Calculated properties

Compound & Space group & System & experimental value & Theory & Remark & Result \\
\hline
Fe3N & P6322 & - & saturation moment per atom 1.5 μB (ε) & hybrid DFT (HSE06) & - & total magnetic moment per atom 2.26 μB per atom \\
cubic CaGeO3 perovskite & - & - & CaGeO3 (perovskite): bulk modulus 198 GPa (adiabatic aggregate value) & AFQMC & - & compression modulus 205 GPa \\
NaFeF3 & No. 63 & - & NaFeF3 (Pnma): ordered moment 4.25 μB (for Fe, at 2 K, by neutron diffraction, on a powder) & DFT (PBEsol) & - & near-Fermi-level density of states (DOS, window half-width ≈ 0.4 eV) 0.538 states/eV per atom; spin polarisation of the electronic states near the Fermi level -100 %; largest on-site spin moment 3.558 μB \\
SrAuP & No. 119 & - & - & HSE12s & - & calculated band gap Eg 0.00 eV \\
ScIr3B2 & P6/mmm & - & - & DFT (r2SCAN) & - & near-Fermi-level density of states (DOS, window half-width ≈ 0.4 eV) 0.368 states/eV per atom \\
ScNi4Zn & F-43m & - & - & SevenNet-0 (machine-learned potential) & - & enthalpy of formation -0.40 eV atom⁻¹ \\
SiGeO4 & P2221 & 4 + 4 superlattice & - & G0W0+BSE & - & lowest direct exciton binding energy 1.403 eV; first bright exciton energy EX 6.378 eV; index of refraction n at a wavelength of 589 nm accounting for electron-hole attraction 1.554 \\
Zr2Mn2Co2SnPb & P-4m2 & 1 + 1 superlattice & - & r²SCAN+rVV10 & not the ground state; doubtful: the cells may be in different spin or electronic states, so their differences needn't come from the stated change & enthalpy of formation -0.12 eV atom⁻¹ \\